At the PET-OMAD-S (machine-learned potential) level, ordered Sn₀.₅Ge₀.₅O₂ in I4̄m2, No. 119 ((001) plane strained biaxially by -1%) shows a volume of 12.0 Å³/atom.
According to GGA-PBEsol, CsLi₂P in R3̄m, No. 166 has a volume of 24.6 Å³/atom.
At the HSE06 level, ordered Al₀.₂₅In₀.₇₅OF in P3m1, No. 156 shows a volume of 14.3 Å³/atom.
At the vdW-DF-cx level, MoPt2-type VPt₂ shows a volume of 14.3 Å³/atom. As measured, it has a volume of 14.39 Å³/atom (diffraction).
According to GGA-PBEsol, In2Al3As3P2 in R3m (at 3 GPa) has a volume of 22.9 Å³/atom.
According to PET-MAD-S 1.6+D3(BJ) (machine-learned potential), Sr₃W₂O₉ in R3̄m, No. 166 has a volume of 12.7 Å³/atom.
At the r²SCAN level, ordered Sn₀.₃₇₅Ge₀.₆₂₅ in Cm, No. 8 ((001) plane strained biaxially by +2%) shows a volume of 28.0 Å³/atom.
At the r²SCAN level, Si₆GeC₅ in P31m, No. 157 shows a volume of 11.8 Å³/atom.
According to GGA-PBEsol, Ag2InGaF6 in C2/m has a volume of 13.6 Å³/atom.
At the rVV10 level, MoF₂Cl₂ in P2/c, No. 13 (under 4.5 GPa) shows a volume of 17.4 Å³/atom.
According to r²SCAN, CoZrF₆ in R3̄, No. 148 has a volume of 16.3 Å³/atom. Experimentally, it has a volume of 15.07 Å³/atom (diffraction).
At the AM05 level, ScTa2Al4 in I4/mmm shows a volume of 17.4 Å³/atom.
At the r²SCAN level, Cs₂ZnGeTe₄ in I4̄2m, No. 121 shows a volume of 37.9 Å³/atom.
At the LDA level, RbRhTe₂ in R3̄m, No. 166 shows a volume of 28.0 Å³/atom.
At the PBE0 level, CaGaGeH in P3m1, No. 156 shows a volume of 17.6 Å³/atom. Experiment gives it a volume of 17.90 Å³/atom (diffraction).
At the r²SCAN level, In₃Sc₂Au₂Zn in P4̄m2, No. 115 shows a volume of 19.8 Å³/atom.
At the r²SCAN level, ordered Cd₀.₂₅Hg₀.₇₅HBr in P1, No. 1 shows a volume of 28.3 Å³/atom.
At the r²SCAN level, Ba₂GeO₄ in I4/mmm, No. 139 (uniaxial strain ε = +1% along [001]) shows a volume of 14.9 Å³/atom.
According to PET-OMAD-S (machine-learned potential), CaSnO₃ in R3̄, No. 148 has a volume of 13.3 Å³/atom. When it is measured, the volume is 13.29 Å³/atom (diffraction).
At the LDA level, Zr2PdN in R-3m shows a volume of 15.1 Å³/atom.
At the rVV10 level, BN in P6̄m2, No. 187 (uniaxial strain ε = +0.5% along [0001]) shows a volume of 9.1 Å³/atom. Measurements on unstrained BN (F-43m) find a volume of 5.91 Å³/atom (diffraction).
According to GGA-PBEsol, MgI₂ in I4̄2d, No. 122 has a volume of 40.7 Å³/atom. Experimentally, MgI2 (P-3m1) has a volume of 34.18 Å³/atom (150 K, diffraction).
At the HISS level, ilmenite-type SnTiO₃ in R3̄, No. 148 shows a volume of 16.4 Å³/atom.
According to GGA-PBEsol, TiTaNbMo₃ in Cmm2, No. 35 has a volume of 16.0 Å³/atom.
According to HSE06+D3, AlAsGeSe in P3m1, No. 156 has a volume of 25.0 Å³/atom.
According to r²SCAN, PbZn₃S₃Te in P3m1, No. 156 has a volume of 25.1 Å³/atom.
According to AM05, MgAu₂Al in P4/mmm, No. 123 has a volume of 16.6 Å³/atom.
At the GGA-PBEsol level, MgMoN₂ in P6₃/mmc, No. 194 shows a volume of 9.6 Å³/atom. When it is measured, the volume is 9.68 Å³/atom (298 K, diffraction).
At the r2SCAN+rVV10 level, Na₂Pd₃Se₄ in Fmmm, No. 69 shows a volume of 22.3 Å³/atom.
At the PET-MAD-S 1.6 (machine-learned potential) level, Rb₂Sc₂F₄Br₃Cl in I4mm, No. 107 shows a volume of 24.8 Å³/atom.
According to rev-vdW-DF2, ordered Mg₀.₅Hg₀.₅Se in I4̄2d, No. 122 has a volume of 28.2 Å³/atom.
According to r²SCAN, Ca₂Pd₂Ag in Immm, No. 71 has a volume of 21.8 Å³/atom.